crystal; symmetry; measured; theory; mean atomic volume [Å^3/atom]
RbSc2NTe2; P4/mmm; -; r2SCAN; 26.6
Rb3NaPb4O6; R3; -; r2SCAN; 22.7
lautite (CuAsS); -; volume 19.35 Å³/atom (298 K, diffraction); r2SCAN; 19.3
P1 Rh1 Th1; P6_3/mmc; -; r2SCAN; 19.7